Computed values

When BiScAl2O6 (R3) is calculated with DFT (PBEsol), the lattice parameter along the a axis is 5.221 Å, the cell length c is 13.18 Å, the crystallographic density D_x is 6.464 g/cm^3 and the average nearest-neighbor distance ⟨d_NN⟩ is 1.954 Å.
When Ni3In2PBr (R3m) (+1% biaxial strain in the (0001) plane) is calculated with DFT (PBEsol), the lattice parameter along the a axis is 5.415 Å, the cell length c is 13.69 Å, the crystallographic density D_x is 7.406 g/cm^3, the average nearest-neighbor distance ⟨d_NN⟩ is 2.330 Å, the smallest first-neighbour distance of bromine is 2.351 Å and the distance from Br to its farthest first-shell neighbor is 2.351 Å.
We ran DFT (PBEsol) on Ni2AuAg (#25) and found that its lattice parameter along the a axis is 2.717 Å, its lattice parameter b is 4.321 Å, its cell length c is 4.706 Å, its crystallographic density D_x is 12.69 g/cm^3 and its average nearest-neighbor distance ⟨d_NN⟩ is 2.661 Å.
We ran DFT (PBE) on InS (indium monosulfide) (#58) (+1.2% isotropic strain within the (100) plane) and found that its lattice parameter along the a axis is 4.759 Å, its lattice parameter b is 10.81 Å, its cell length c is 4.045 Å, its crystallographic density D_x is 4.688 g/cm^3, its average nearest-neighbor distance ⟨d_NN⟩ is 2.549 Å and its smallest first-neighbour distance of sulfur is 2.549 Å. In experiments on InS (Pnnm), a = 4.443, b = 10.642, c = 3.94 Å (diffraction, on the paper's own axes). In experiments on unstrained InS (Pnnm), the density is 5.18 g/cm³.